First-principles data

- MgSiN2 [R3m], (11-20) surface, 7.7 Å film: PBEsol avg. NN distance rNN 1.771 Å, film thickness (nucleus to nucleus) 6.750 Å, smallest interatomic separation 1.629 Å
- NaPd₂Sc [#123], (110) facet, film thickness 9.1 Å: PBE (remark: doubtful) density of states within about 0.2 eV of the Fermi energy 0.419 states/eV per atom
- Mo₃S₄Se₂, ultrathin sheet: RPBE electron affinity χ 3.81 eV
- BaC₂MgO₆ [#166], (112̄0) facet, film thickness 5.1 Å: PBE avg. NN distance rNN 1.501 Å, film thickness (nucleus to nucleus) 4.522 Å, smallest interatomic separation 1.260 Å
- L12 Fe₃Ga, (111) facet, film thickness 4.2 Å: MACE-MPA-0 (machine-learned potential) specific surface energy 1.59 J/m^2
- SeTi [#62]: PBEsol unit cell dimension a 6.396 Å, unit cell dimension b 3.409 Å, c-axis length 6.174 Å, density 6.259 g/cm^3, avg. NN distance rNN 2.511 Å, smallest interatomic separation 2.511 Å [experiment: a = 6.462, b = 3.494, c = 6.222 Å (diffraction, on the paper's own axes)]
- Al₂O₃, thin (0001)-oriented layer, thickness ~9 Å, In replacing the outermost Al atoms: r2SCAN VBM depth below vacuum 4.66 eV
- AlInO₃ [#155]: PBEsol formation energy per atom -2.32 eV per atom
- Cd₃SeTe₂ [#119], v_Cd⁰ defect (next to 4 Te), vs. pure elements, 30 atoms/cell: MACE-MPA-0 (machine-learned potential) E_form 1.30 eV
- GeS₄Zn₂ [#121], (101) facet, film thickness 4.7 Å: PBE specific surface energy 0.34 J/m^2
- B20 AlPt, (001) facet, film thickness 7.3 Å: PBE (remark: doubtful: it includes the strain energy of another functional's geometry) specific surface energy 1.41 J/m^2
- chalcopyrite As₂MgSi [#122], (110) facet, film thickness 10.5 Å: r2SCAN electron affinity χ 4.28 eV
- In4TeSeS2 [Cm]: r2SCAN+rVV10 hole conductivity effective mass (directional harmonic mean) 0.259 m_e
- fcc HNi, (001) facet, film thickness 11.2 Å: PW91 (remark: doubtful: it includes the strain energy of another functional's geometry) specific surface energy 1.21 J/m^2
- MoPdSe₆Ti [#8], ultrathin sheet, 2 monolayers: PBE+D3(BJ) (remark: doubtful) vacuum work function 5.16 eV
- InLi₂Lu [#225], v_In⁰ defect, vs. pure elements, 32 atoms/cell: MACE-MPA-0 (machine-learned potential) E_form 3.12 eV
- AsC₄La₄P₃Zn₈ [#107]: PBE volume 18.8 A^3/atom
- Cl₂NbS₂ [#12], v_Cl⁰ defect, simulation box of 30 atoms: HSE06@PBE (remark: doubtful) calculated widest band gap in the vicinity of the Fermi level 1.228 eV [experiment: undoped Cl2NbS2 (C2/m): band gap = 1.89 eV (single crystal, 298 K, indirect, optical absorption)]
- Hg₃SSe₃Te₂Zn₃ [#157], Hgᵢ⁰ defect, vs. pure elements, 36 atoms/cell: r2SCAN+SOC (remark: doubtful: it includes the strain energy of another functional's geometry) E_form 1.76 eV
- GeSi₇ [#215], v_Si⁰ defect (next to 4 Si), simulation box of 32 atoms: PBE mean outward NN displacement Δr around the defect -0.291 Å, largest displacement of a host atom 0.449 Å
- HfS₄Sn [#74], (110) facet, film thickness 5.2 Å: PBE avg. NN distance rNN 2.411 Å, film thickness (nucleus to nucleus) 3.587 Å, smallest interatomic separation 2.380 Å
- GeSeS [Cc]: PBE ΔH_mix relative to GeSe₂ (Fdd2) and GeS₂ (Fdd2) 0.704 meV/atom
- Hf₂Se₆Sn, ultrathin sheet: PBE VBM depth below vacuum 5.95 eV
- HgTe₂Zn [#160]: PBEsol+D3 (remark: doubtful: it includes the strain energy of another functional's geometry) formation energy per atom -0.20 eV per atom
- CaC2-type BaO₂, (001) facet, film thickness 13.8 Å: LDA (remark: doubtful: it includes the strain energy of another functional's geometry) specific surface energy 0.44 J/m^2
- S₇SeSn₂Zr₂ [#8]: HSE06@PBE calculated widest band gap in the vicinity of the Fermi level 0.941 eV, calculated energy gap between occupied and unoccupied states 0.941 eV
- In2GaSb3 [P3m1], (11-20) surface, 6.8 Å film: RPBE+D3 electron affinity χ 4.17 eV
- CdS₃TeZn₃ [#25]: PBE volume 23.8 A^3/atom
- CGe₂Si₄Sn [#8]: MACE-MPA-0 (machine-learned potential) polycrystalline shear modulus in the Voigt-Reuss-Hill approximation 34.46 GPa, polycrystalline Young's modulus (Hill) 89.63 GPa, highest Gamma-point phonon wavenumber of the calculated cell 511.6 cm⁻¹, ΔH_mix relative to Si₄Ge₃Sn (P3m1) and Si₄C₃Sn (P3m1) 89.70 meV/atom
- Hg2SSe [P-4m2], neutral Se vacancy, 32-atom cell, from the pure elements: SCAN (remark: doubtful: it includes the strain energy of another functional's geometry) E_form 1.37 eV
- Co3NiSi8 [I4/mmm], neutral Si interstitial, 24-atom cell: revPBE density of states within about 0.4 eV of the Fermi energy 0.231 states/eV per atom
- O₅Ta₂ [#65], v_Ta⁰ defect, supercell of 28 atoms, under tantalum-rich conditions: PET-OMat-S (machine-learned potential) E_form 13.08 eV